DFT (LDA) run on manganese diboride (P6/mmm) finished: net magnetic moment μ = 0.00 μ_B/atom; vs observed: saturation moment per atom 0.0633 μB (AlB2 type)
DFT (PBEsol) run on AgRu (P-6m2) finished: average volume per atom = 14.9 Å³/atom
HSE06@PBE run on Ruddlesden-Popper Sr2ZrO4 (I4/mmm) finished: calculated bandgap energy = 5.13 eV
r2SCAN+D3(BJ) run on demicheleite-(Cl) (BiSCl) (Pnma), at 3 GPa finished: reciprocal of the direction-averaged inverse hole effective mass = 0.610 m_0
DFT (PBE) run on BaCaTi2O6 (Pmm2), +4.5% uniaxial strain along [010] finished: average volume per atom = 12.9 Å³/atom
DFT (PBE) run on cobalt diarsenide (Pnnm), +1% uniaxial strain along [100] finished: a-axis lattice constant = 5.171 Å, cell length b = 5.901 Å, c-axis lattice parameter = 3.100 Å, calculated density = 7.331 g/cm^3, average nearest-neighbour interatomic distance = 2.358 Å, min. Co–1NN distance = 2.358 Å; vs observed: unstrained CoAs2 (orthorhombic, Pnnm): density 7.2 g/cm³
GFN1-xTB (tight binding) run on Ga6P5As (P3m1), +1% biaxial strain in the (0001) plane finished: energy difference ΔE with respect to the unstrained lattice = 2.124 meV/atom, mean in-plane stress (negative in compression) = 1.476 GPa
DFT (PBEsol) run on Ba2BiTaO6 (P4/mmm) finished: average volume per atom = 15.7 Å³/atom
DFT (PBEsol) run on LuNbS4 (I-4m2), at 3 GPa finished: average volume per atom = 21.4 Å³/atom
GW (G0W0 from PBE) run on HfTiZr2O8 (I-42m) finished: calculated E_g (direct) = 5.370 eV
DFT (PBE) run on ordered GaP0.4As0.6 (R3m), -1.5% biaxial strain in the (0001) plane finished: calculated E_g (direct) = 0.561 eV; vs observed: unstrained GaP0.4As0.6 (alloy, F-43m): band gap 1.91 eV (300 K)
EAM (force field) run on TiWAl (P-6m2) finished: frequency of the lowest Γ-point optical mode (negative values denote imaginary frequencies) = -104.7 1/cm